Computed values

## Sn$_2$Ge$_2$SeS$_2$Te (Pm)
rVV10 results
volume: 27.4 Å³/atom

## YScZr (P3m1)
HSE06 results
volume: 27.0 Å³/atom

## Sc$_3$Ir$_2$Tl (P4/mmm)
PET-OMat-S (machine-learned potential) results
volume: 19.1 Å³/atom

## In$_2$Al$_3$PAs$_4$ (I-4m2)
PET-MAD-S 1.6 (machine-learned potential) results
volume: 24.5 Å³/atom

## Pb$_2$SnF$_8$ (C2/m)
LDA results
volume: 15.6 Å³/atom

## Tl$_2$PbBr$_2$I$_2$ (C2/m)
PBEsol results
volume: 37.2 Å³/atom

## MgHgZnS$_3$ (P3m1)
r2SCAN results
volume: 22.6 Å³/atom

## GeSn$_2$S$_6$ (R-3)
rVV10 results
volume: 22.5 Å³/atom

## α-nitrogen(IV) oxide
rVV10 results
volume: 12.8 Å³/atom
expt.: volume = 12.94 Å³/atom (100 K, diffraction)

## Pb4STe3 (C2/m)
r2SCAN results
volume: 32.6 Å³/atom

## SrMgTiPt$_2$ (I-4m2)
BEEF-vdW results
volume: 21.9 Å³/atom

## germanium disulphide (P6$_3$mc)
r2SCAN+D3(BJ) results
volume: 19.7 Å³/atom
expt.: GeS2 (I-42d): volume = 22.88 Å³/atom (diffraction)

## Mg$_5$CdS$_3$Se$_3$ (Pmm2)
PBEsol results
volume: 19.3 Å³/atom

## ordered InSe$_{0.75}$S$_{0.25}$ (Pm)
vdW-DF-C09 results
volume: 28.8 Å³/atom

## rhombohedral germanium(II) telluride, uniaxial strain ∥ [1-100]: -0.5%
LDA results
volume: 26.0 Å³/atom
expt.: unstrained GeTe (Fm-3m): volume = 26.81 Å³/atom (diffraction)

## Ca$_3$Cu$_2$Zn$_2$P$_4$ (P-3m1)
PET-MAD-S 1.6 (machine-learned potential) results
volume: 18.6 Å³/atom
expt.: volume = 18.71 Å³/atom (diffraction)

## Au2CrO2 (P-3m1)
PBEsol results
volume: 12.8 Å³/atom

## ScAgCr$_2$O$_8$ (I-4m2)
HSE06 results
volume: 12.5 Å³/atom

## hexagonal barium dibromide
r2SCAN results
volume: 34.3 Å³/atom
expt.: BaBr2 (Pnma): volume = 33.90 Å³/atom (diffraction)

## Mg$_2$BN$_2$Br (C2/c), at p = 4 GPa
CHGNet 0.3.0 (machine-learned potential) results
volume: 14.8 Å³/atom

## Li2TlI3 (P-4m2)
r2SCAN results
volume: 34.7 Å³/atom

## ScInGeAl (P-1)
r2SCAN results
volume: 19.3 Å³/atom

## NbVRe$_2$ (Fm-3m)
OFR2 results
volume: 14.9 Å³/atom

## Nb$_3$Cu (Pm-3n)
AM05 results
volume: 16.1 Å³/atom

## ordered YSi$_{1.5}$Ge$_{0.5}$ (C222$_1$)
PBEsol results
volume: 19.3 Å³/atom

## CrRh$_2$ (P6$_3$/mmc), +2% isotropic strain within the (11-20) plane
SevenNet-l3i5 (machine-learned potential) results
volume: 13.8 Å³/atom

## germanium carbide (Ama2)
r2SCAN results
volume: 16.1 Å³/atom

## BaBi$_2$Al$_2$O$_7$ (R32), +0.75% isotropic strain within the (0001) plane
PBEsol results
volume: 17.7 Å³/atom

## LaHS$_2$ (P2$_1$/m), uniaxial strain ∥ [100]: -2%
r2SCAN results
volume: 22.3 Å³/atom

## LiNbOsPb (F-43m)
r2SCAN results
volume: 16.5 Å³/atom

## alpha-divanadium pentoxide (Pmmn), +3% isotropic strain within the (100) plane
PBEsol results
volume: 13.2 Å³/atom
expt.: unstrained V2O5 (Pmmn): volume = 12.65 Å³/atom (diffraction)

## Sr$_2$MgBN$_3$ (P4/mmm)
LDA results
volume: 15.1 Å³/atom